With r2SCAN, we obtain for triclinic Sm₂Si₂O₇ in P1̄, No. 2 a mean atomic volume of 13.5 Å3/atom. Experimentally, Sm2Si2O7 (P41) has a volume of 12.43 Å³/atom (diffraction).
Calculations on Ba(NH3)2Se2 in P-1 with r²SCAN+rVV10 yield a ΔE_hull of 10 meV atom⁻¹, an atomisation energy per atom of 3.54 eV/atom and a crystallographic density D_x of 3.52 g/cm^3.
With r²SCAN+rVV10, we obtain for monoclinic CsAgAu₂Se₂ in C2/m, No. 12 a ΔE_hull of 10 meV atom⁻¹, an atomisation energy per atom of 3.32 eV/atom, a crystallographic density D_x of 7.39 g/cm^3 and a SOC-corrected formation energy of -0.479 eV/atom.
Calculations on orthorhombic Mg₅NiPt₆ in Immm, No. 71 with r2SCAN yield a number of electrons in occupied 3d states per Ni atom of 8.8, a Ni 3d-band center vs. E_F (occupied states) of -1.76 eV, a number of electrons in occupied 5d states per Pt atom of 9.3 and a Pt 5d-band center vs. E_F (occupied states) of -3.23 eV.
Calculations on monoclinic Ba₂Ir₂In₃ in C2/m, No. 12 with r2SCAN yield a bare Drude plasma energy of 2.85 eV, a lowest principal unscreened plasma frequency of 2.24 eV, a ħω of the lowest plasmon of 10.97 eV, a localised surface plasmon Q factor (−ε_1/ε_2) for 633 nm light of 0.01, a solar absorptance of an opaque sample of 47 % and a daylight transmittance of a 10 nm film of 34 %.
With r2SCAN, we obtain for monoclinic Pd₅As in C2/m, No. 12 a bare Drude plasma energy of 3.55 eV, a lowest principal unscreened plasma frequency of 3.38 eV, a localised surface plasmon Q factor (−ε_1/ε_2) for 633 nm light of 0.39, a solar absorptance of an opaque sample of 35 %, a daylight transmittance of a 10 nm film of 24 % and a spectral extent of optical hyperbolicity of 0.00 eV.
Calculations on Y6IrIn2 in Amm2 with r2SCAN yield an Y 4d PDOS at E_F (states/eV/Y atom) of 0.87, an Ir 5d PDOS at E_F (states/eV/Ir atom) of 0.30, an In 5s PDOS at E_F (states/eV/In atom) of 0.034 and an In 5p PDOS at E_F (states/eV/In atom) of 0.58.
Calculations on TaWMo6 in P4/mmm with r2SCAN yield a theoretical bandgap of 0.00 eV.